Ta2O5 (Pmmn), (010) surface, 13.0 Å film by MACE-MPA-0 (machine-learned potential) (remark: doubtful) => surface energy 0.69 J/m²
Nb$_{2}$Zr(010) surface (Fmmm, #69), 4.9 Å thick film by PBE => surface energy 1.75 J/m²
BiAl4As2Sb (R3m, rhombohedral), (11-20) surface, film 10.7 angstroms in thickness by PBE+D3 => electron affinity 4.14 eV
WC-type tantalum(IV) carbide(11-20) surface, 6.1 Å thick film by PBEsol (remark: doubtful: it includes the strain energy of another functional's geometry) => surface energy 2.86 J/m²; vs experimental value: TaC (phase not stated): mean surface energy = 1.29 J/m² (1373 K)
HfZr5C2N4 (Pm) by PBEsol => volume 12.1 Å³ per atom
Ta2NbN3 (P-62m), (10-10) surface, 13.5 Å film by PBEsol => work function 4.68 eV
2H-germanium carbide(10-10) surface, H-terminated 8.4 Å slab by HSE06@PBE => theoretical smallest direct gap 3.599 eV
rocksalt sodium fluoride (Fm-3m, #225) by LDA => volume 11.4 Å³ per atom; vs experimental value: volume = 12.44 Å³/atom (303 K, diffraction)
zinc-blende GaSb (F-43m) by PBE => lattice constant a 6.220 Å; vs experimental value: a = 6.1 Å (cubic)
Cs4SnS4 (P-43m), N substituting for S, 1 in 16 by WC => net spin moment of the cell 1 μB, largest spin moment on one atom 0.816 μB
CrWSi$_{4}$(100) surface (Cmmm, #65), 9.0 Å thick film by PBEsol (remark: doubtful: it includes the strain energy of another functional's geometry) => surface energy 2.36 J/m²
pyrite-type rhodium ditelluride(001) surface, 12.9 Å thick film by MACE-MPA-0 (machine-learned potential) => surface energy 0.47 J/m²
Ti2CN (P-3m1), neutral C vacancy (site 2 of 2), 48-atom cell by PBEsol => density of states within about 0.4 eV of the Fermi level 0.327 states/eV per atom
W2Se3S (Cm) by HSE06@PBE => theoretical smallest direct gap 1.789 eV
W$_{3}$TaSi$_{8}$ (P4/mmm, #123) by LDA (VWN) => density of states within about 0.4 eV of the Fermi level 0.226 states/eV per atom
MgPbSe$_{2}$ (R-3m, #166) by PBEsol => volume 24.3 Å³ per atom
columbium(110) surface, 7.0 Å thick film by PBE => theoretical band gap 0.00 eV; vs experimental value: bulk Nb (Im-3m): band gap = 0 eV (a metal, no gap)
Ni4FePt3 (I4/mmm) by PBEsol => volume 12.5 Å³ per atom
α-germanium(II) selenide (Pnma, #62), 2D form, 3-layer by LDA (remark: doubtful) => cleavage energy 0.40 J/m²
YCuAs2 (P4/nmm) by optB88-vdW (remark: doubtful) => density of states within about 0.4 eV of the Fermi level 0.235 states/eV per atom
SnZr$_{3}$O$_{8}$ (R-3, #148) by r²SCAN+rVV10 (remark: doubtful: the cell and its end members may not have kept one structure) => energy of mixing from SnO2 and ZrO2 in the Pa-3 structure 83.91 meV/atom
NbS$_{2}$Cl$_{2}$ (C2/m, #12), neutral Cl monovacancy, periodic cell with 30 atoms by PBE+D3(BJ) => theoretical widest gap near the Fermi level 0.577 eV, theoretical gap between filled and empty levels 0.484 eV; vs experimental value: undoped NbS2Cl2 (C2/m): band gap = 1.89 eV (single crystal, 298 K, indirect, optical absorption)
CuNiCo(11-20) surface (P3m1, #156), 6.2 Å thick film by r2SCAN (remark: doubtful: it includes the strain energy of another functional's geometry) => surface energy 2.20 J/m²
TiSnO4 (I-4m2), (100) surface, 7.6 Å film by HSE03 => theoretical band gap 4.17 eV